Sr2MnSi2O7 (P-421m): calculated and measured properties

### Static dielectric constant
| source | value | notes |
|---|---|---|
| experiment | 8.8 | polycrystal, microwave measurement |
| r2SCAN+U and HSE06 | 8.8 | calculated |

### Volume
| source | value | notes |
|---|---|---|
| experiment | 14.21 Å³/atom | 293 K, diffraction |
| HSE06 | 14.29 Å³/atom | calculated |
| r2SCAN | 14.2 Å³/atom | calculated |
| r2SCAN+U | 14.25 Å³/atom | calculated |
| r2SCAN+U+rVV10 | 14.08 Å³/atom | calculated |
| PBE+U | 14.75 Å³/atom | calculated |

### Lattice constant c
| source | value | notes |
|---|---|---|
| experiment | 5.159 Å | 295 K, powder XRD |
| experiment | 5.149 Å | melilite, tetragonal, 10 K, neutron powder diffraction |
| r2SCAN | 5.155 Å | calculated |
| HSE06 | 5.175 Å | calculated |
| PBE+U | 5.228 Å | calculated |